DFT results

When PtPdSi (space group F-43m) (+1.5% biaxial strain in the (001) plane) is calculated with BLYP (remark: doubtful), the total energy per atom referenced to zero strain is 1.643 meV/atom.
We ran PBE on Ba<sub>2</sub>CuSe<sub>3</sub> (space group P-6) and found that its cell parameter a is 7.562 Å, its c-axis lattice parameter is 4.894 Å, its mass per unit volume is 3.940 g/cm3 and its average nearest-neighbor distance is 2.633 Å.
We ran MACE-MPA-0 (machine-learned potential) on Sc<sub>2</sub>Hf<sub>3</sub>C<sub>4</sub>B (space group R3m) and found that its bulk modulus B is 186 GPa.
When RbMg<sub>4</sub>ScAs<sub>4</sub> (space group P2/m) (+1% biaxial strain in the (001) plane) is calculated with PBEsol, the harmonic mean of the directional hole effective masses is 0.208 m_e, the total energy per atom referenced to zero strain is 1.373 meV/atom and the mean in-plane normal stress in the tension-positive convention is 0.957 GPa.
We ran LDA on AlSi2NbO8 (space group I-4m2) (remark: doubtful: it includes the strain energy of another functional's geometry) and found that its ΔH<sub>f</sub> is -3.0 eV atom⁻¹.
When ordered Zn<sub>0.5</sub>Hg<sub>0.5</sub>Se (space group P4/mmm) (at 1.5 GPa) is calculated with LDA, the D(E) averaged from about 0.2 eV below to about 0.2 eV above E<sub>F</sub> is 0.295 states/eV per atom and the mean Fermi velocity ⟨v<sub>F</sub>⟩ is 8.216 10⁵ m/s.
We ran r2SCAN on MgSnGe2Sb4 (space group Cm) (+3% uniaxial strain along [010]) and found that its longest center-to-vertex distance in the Mg coordination polyhedron is 3.487 Å and its strain averaged over the two transverse directions is -0.732 %.
When ReIrCu<sub>2</sub>As<sub>6</sub> (space group R-3) (at 4 GPa) is calculated with revPBE, the D(E) averaged from about 0.2 eV below to about 0.2 eV above E<sub>F</sub> is 0.615 states/eV per atom.
When ZrAgZnC<sub>2</sub> (space group I-4m2) is calculated with r2SCAN, the D(E) averaged from about 0.2 eV below to about 0.2 eV above E<sub>F</sub> is 0.406 states/eV per atom.
We ran MACE-MPA-0 (machine-learned potential) on GaAlB<sub>2</sub>N<sub>4</sub> (space group Cm) (-1.5% uniaxial strain along [001]) and found that its total energy per atom referenced to zero strain is 2.247 meV/atom and its longitudinal stress in uniaxial tension (+) or compression (−) is -5.689 GPa.
When Tl<sub>8</sub>C<sub>4</sub>Te<sub>2</sub>SeS (space group R3m) (-1% biaxial strain in the (11-20) plane) is calculated with PBE+D4 (remark: doubtful: it includes the strain energy of another functional's geometry), the total energy per atom referenced to zero strain is 3.952 meV/atom.
We ran r2SCAN+D3(BJ) on Sb2As2Se3Te3 (space group Pm) (remark: doubtful: it includes the strain energy of another functional's geometry) and found that its ΔH<sub>f</sub> is -0.1 eV atom⁻¹.
When ordered In<sub>0.5</sub>Al<sub>0.5</sub>Sb (space group P3m1) is calculated with r2SCAN+D3(BJ), the atomic volume is 32 A^3/atom.
When HfCrN<sub>2</sub> (space group P-6) is calculated with r2SCAN (remark: not the ground state; doubtful), the atomic volume is 11 A^3/atom.
When CoPd<sub>2</sub>Pt (space group P2/m) (on the lattice of CoPd2Ni) is calculated with PBEsol, the average nearest-neighbor distance is 2.592 Å and the average Pt-site bond length (12 nearest neighbors) is 2.621 Å.
When MgZn<sub>2</sub>S<sub>2</sub>Se (space group P3m1) is calculated with SevenNet-0 (machine-learned potential), the ΔH<sub>f</sub> is -0.9 eV atom⁻¹.
When Hf2Zr3S7Se3 (space group P3m1) (-1.5% biaxial strain in the (0001) plane) is calculated with rev-vdW-DF2, the lattice strain Δd/d<sub>0</sub> of the (0001) planes is 0.641 %.
When Co<sub>3</sub>PdSi<sub>8</sub> (space group Pmmm) is calculated with LDA, the ΔH<sub>f</sub> is -0.5 eV atom⁻¹.
We ran PBE+U on SrNdCoO<sub>4</sub> (space group Cmcm) and found that its ΔH<sub>f</sub> is -2.7 eV atom⁻¹.
When Nowotny–Juza LiZnAs is calculated with vdW-DF-C09, the calculated lowest direct band-gap energy E<sub>dir</sub> is 0.595 eV. Experiment gives it a band gap of 1.5 eV (direct).
We ran PBE on CuGaTi<sub>2</sub>O<sub>6</sub> (space group R3) and found that its ΔH<sub>f</sub> is -2.3 eV atom⁻¹.
We ran PBEsol on YTaO<sub>4</sub> (space group P-4m2) and found that its atomic volume is 11 A^3/atom. Measurements on YTaO4 (P2/c) find a volume of 12.22 Å³/atom (diffraction).
We ran PW91 on CuPdNiZn (space group F-43m) and found that its mean Fermi velocity ⟨v<sub>F</sub>⟩ is 7.092 10⁵ m/s.
When NbTiN<sub>2</sub> (space group C2) is calculated with PBEsol, the mass per unit volume is 7.069 g/cm3, the average nearest-neighbor distance is 2.115 Å, the cell parameter a is 5.261 Å, the b is 9.133 Å, the c-axis lattice parameter is 5.256 Å and the cell angle beta (conventional cell) is 109.6 °.